Simulation summary

SnReMo₂S₈ (#8) / r2SCAN+rVV10 / lattice constant a: 6.649 Å / lattice constant b: 24.47 Å / lattice constant c: 3.223 Å
(101̄0)-oriented Co₂CdF₆ surface (#162), 13.4 Å film / r2SCAN+rVV10 / largest spin moment on one atom: 2.699 μB
Sr₅Ge₃ (#140), As_Ge (9-fold site), 1 in 12 / rev-vdW-DF2 (remark: doubtful: it includes the strain energy of another functional's geometry) / substitution energy: -1.21 eV
(110)-oriented BiCuCa surface (#216), 7.0 Å film / PBEsol / electron affinity: 3.55 eV
Ge2STe (P21/m), (010) surface, 6.0 Å film / HSE06 / electron affinity: 3.93 eV
α-Al₈Cr₅ (#160) / HLE17 (remark: doubtful) / density of states within about 0.4 eV of the Fermi level: 0.503 states/eV per atom / spin polarisation near the Fermi level: -5.21 % / largest spin moment on one atom: 3.301 μB
SnIr (#164), Mo_Sn, 1 in 18 / PBEsol / density of states within about 0.4 eV of the Fermi level: 0.438 states/eV per atom
Sn₂AuRh (#164) / HSE06 (remark: doubtful: it includes the strain energy of another functional's geometry) / formation energy: -0.42 eV per atom
Cu₃BaO₄ (#65), Rb_Ba, 1 in 4 / MACE-MPA-0+D3(BJ) (machine-learned potential) / substitution energy: 2.89 eV
D022 tantalum trialuminide (#139), Be_Al (site 1 of 2), 1 in 27 / PBEsol / substitution energy: 0.50 eV
molybdite (molybdenum(VI) oxide), Mn_Mo, 12.5% Mn / revPBE0 / calculated widest gap near the Fermi level: 2.602 eV / calculated gap between filled and empty levels: 2.602 eV / net spin moment of the cell: 1 μB / largest spin moment on one atom: 1.084 μB; vs experiment: undoped MoO3 (Pnma): band gap 2.9 eV
CaB2H8 (P42/m), Al substituting for B, 1 in 8 / BLYP / calculated widest gap near the Fermi level: 4.707 eV / calculated gap between filled and empty levels: 4.707 eV
Ta2NbN3 (P-6), Bi substituting for Ta (3-fold site), 1 in 12 / r2SCAN / lattice constant a: 5.268 Å / lattice constant c: 2.907 Å / mean distance from the doped site to its 3 nearest neighbours: 2.277 Å / change in volume per atom: 1.762 %
CoAs2O6 (P-31m), (11-20) surface, 7.2 Å film / PBEsol+SOC (remark: not the ground state) / magnetic moment: 0.33 μB per atom
TlSbP2S6 (P21) / HSE06 / calculated widest gap near the Fermi level: 3.038 eV / calculated gap between filled and empty levels: 3.038 eV; vs experiment: band gap 2.34 eV (powder, diffuse reflectance)
(112̄0)-oriented CoRu₄Mo surface (#187), 6.7 Å film / HSE06 (remark: doubtful) / work function: 4.15 eV
Pd₂Ca₄N (#139) / PET-OMat-S (machine-learned potential) / formation energy: -0.64 eV per atom
hexagonal gallium phosphide, Se_Ga, 6.25% Se / r2SCAN / lattice constant a: 3.864 Å / lattice constant c: 6.376 Å / mean distance from the doped site to its 4 nearest neighbours: 2.603 Å / change in volume per atom: 1.831 %
ordered Zr₀.₇₅Ti₀.₂₅Rh (#123), Ta_Zr (12-fold site), 1 in 12 / r2SCAN (remark: doubtful) / substitution energy: 0.84 eV
CsRbZn2P2 (P-3m1), (11-20) surface, 4.1 Å film / PBEsol / electron affinity: 1.57 eV
Ca4Po3Te (Pm-3m) / PBEsol / bulk modulus: 37 GPa
Ag₂Au₂La (#139) / PET-OMAD-S (machine-learned potential) / formation energy: -0.40 eV per atom
CaPdCuGa2 (I-4m2), (100) surface, 6.4 Å film / HSE06 / calculated band gap: 0.00 eV
FeSr₃N₃ (#176), neutral V_N, 28-atom cell / r2SCAN / mean outward shift of the defect site's first shell of neighbours: 0.077 Å / largest shift of a host atom: 0.200 Å